First-principles data

When TaWN2 (space group P3m1) (+4.5% biaxial strain in the (0001) plane, other dimensions held) is calculated with LDA, the density of states within about 0.2 eV of the Fermi level is 0.721 states/eV per atom and the mean Fermi velocity is 2.869 10⁵ m/s.

When Li2CdSiO4 (space group C2/m) (+1.2% equibiaxial strain in (001)) is calculated with PBEsol, the volume is 10 Å³ per atom. Experiment gives unstrained Li2CdSiO4 (Pnma) a volume of 11.11 Å³/atom (diffraction).

We ran PBEsol on wurtzite indium arsenide (space group P6_3mc) and found that its lowest optical phonon at the zone centre (negative if imaginary) is 36.42 cm⁻¹.

When NiRhCo2 (space group R-3m) is calculated with PBE, the volume is 12 Å³ per atom.